Simulation summary

Compound & Space group & Case & experimental value & Functional & Calculated band gap [eV] \\
\hline
tetragonal KHF2 & I4/mcm & +0.75% strain applied along the [100] axis & - & HSE06@PBE & 9.82 \\
B1 NaBr & - & - & band gap 7.1 eV & DFT-r2SCAN & 5.02 \\
wurtzite GaP & P63mc & +2% biaxial strain in the (10-10) plane & GaP (wurtzite, P63mc): band gap 2.13 eV (nanostructure, 4 K) & vdW-DF-cx & 1.17 \\
monoclinic HfSnGeSi3N8 & Pm & at 4.5 GPa & - & HSE06@PBE & 3.30 \\
rhombohedral CdHgZn3S5 & R3m & - & - & HSEsol & 1.66 \\
monoclinic In2AlAs3 & Cc & (010)-plane biaxial strain: -1% & - & DFT-PBE & 0.45 \\
trigonal Al2GaP2As & P3m1 & +3% equibiaxial strain in (10-10), other strain components zero & - & GW (G0W0 from PBE) & 1.50 \\
monoclinic AuAlSb4O12 & P2/m & (010)-plane biaxial strain: +1.6% & - & DFT-r2SCAN & 0.00 \\